Within HSE06 hybrid DFT, Si_Sb (8-fold site) in RbSb (#14) (sublattice concentration 1/16) is found to have a calculated widest gap near the Fermi level of 0.810 eV, a calculated gap between filled and empty levels of 0.810 eV, a net spin moment of the cell of 1 μB and a largest spin moment on one atom of 0.294 μB. As measured, undoped RbSb (phase not stated) has a band gap of 0.88 eV. Within r2SCAN meta-GGA, Rb2Sb2SSe3 (#1) is found to have a calculated widest gap near the Fermi level of 1.751 eV and a calculated gap between filled and empty levels of 1.751 eV. Within DD-RSH-CAM, Te substituting for Si in orthorhombic MgSiN2 (Pna21) (1 in 8) is found to have a calculated widest gap near the Fermi level of 3.713 eV and a calculated gap between filled and empty levels of 3.713 eV. In experiments on undoped MgSiN2 (wurtzite-type superstructure, orthorhombic, Pna21), the band gap is 5.6 eV (powder, X-ray absorption and emission spectroscopy). Within DFT (PBEsol), BaLaAuTe3 (#11) is found to have a calculated widest gap near the Fermi level of 0.417 eV and a calculated gap between filled and empty levels of 0.417 eV. H_O in YAuOSe (#67) (sublattice concentration 1/8) was studied in DFT (PBEsol), where its calculated widest gap near the Fermi level equals 0.341 eV and its calculated gap between filled and empty levels equals 0.000 eV. Within HSE06 hybrid DFT, As substituting for Sn in Ca2SnO4 (Pbam) (1 in 4) is found to have a calculated widest gap near the Fermi level of 3.144 eV and a calculated gap between filled and empty levels of 0.000 eV. In the lab, undoped Ca2SnO4 (Pbam) shows a band gap of 5.05 eV. Re_Ta in Sr2ScTaO6 (#12) (sublattice concentration 1/4) was studied in DD-r²SCANH (remark: doubtful), where its calculated widest gap near the Fermi level equals 2.395 eV. A neutral H interstitial in InAl2N3 (Imm2) (54-atom cell) was studied in HSE06 hybrid DFT, where its calculated widest gap near the Fermi level equals 2.759 eV and its calculated gap between filled and empty levels equals 0.000 eV. Se substituting for Cl in Cs2NaBiCl6 (Fm-3m) (1 in 18) was studied in HSE06 hybrid DFT, where its calculated widest gap near the Fermi level equals 3.373 eV, its net spin moment of the cell equals 1 μB and its largest spin moment on one atom equals 0.737 μB. As measured, undoped Cs2NaBiCl6 (Fm-3m) has an optical gap of 3.1 eV (powder, diffuse reflectance). β-Al2TiO5 (#63) was studied in GW (G0W0@r²SCAN), where its calculated widest gap near the Fermi level equals 5.670 eV and its calculated gap between filled and empty levels equals 5.670 eV. Within HSE06 hybrid DFT, Au_Ag in Ag2SiTe3 (#8) (sublattice concentration 1/12) is found to have a calculated widest gap near the Fermi level of 1.185 eV and a calculated gap between filled and empty levels of 1.185 eV. Within HSE06 hybrid DFT, CaTiGeO5 (#15) is found to have a calculated widest gap near the Fermi level of 4.479 eV and a calculated gap between filled and empty levels of 4.479 eV. Within WC, Te_Sb in Sr4PSbI2 (#10) (sublattice concentration 1/4) is found to have a calculated widest gap near the Fermi level of 1.129 eV and a calculated gap between filled and empty levels of 0.000 eV. Within HSE06 hybrid DFT, rhombohedral BiAlO3 is found to have a calculated widest gap near the Fermi level of 4.093 eV and a calculated gap between filled and empty levels of 4.093 eV. Within HSE06 hybrid DFT, MgCd3HgTe5 (#160) is found to have a calculated widest gap near the Fermi level of 1.116 eV and a calculated gap between filled and empty levels of 1.116 eV. K2AgCuTe2 (#187) was studied in HSE06 hybrid DFT, where its calculated widest gap near the Fermi level equals 1.362 eV and its calculated gap between filled and empty levels equals 1.362 eV.